First-principles data

Within HSE06, Pb3Cr2(PO4)4 (P21/c) is found to have a largest unsigned sphere-projected magnetic moment among chromium sites of 2.45 μB. Within HSE06, trigonal iron(III) phosphate is found to have a largest unsigned sphere-projected magnetic moment among iron sites of 3.90 μB and a largest unsigned sphere-projected magnetic moment among oxygen sites of 0.11 μB. In the lab, FePO4 (Pnma) shows an ordered moment of 4.15 μB (for Fe, at 2 K, by neutron diffraction, on a powder). Within HSE06, cubic double perovskite barium magnesium rhenium oxide is found to have a largest unsigned sphere-projected magnetic moment among rhenium sites of 0.45 μB. SrTa2F11 (Ibam) was studied in HSE06, where its largest unsigned sphere-projected magnetic moment among tantalum sites equals 0.20 μB.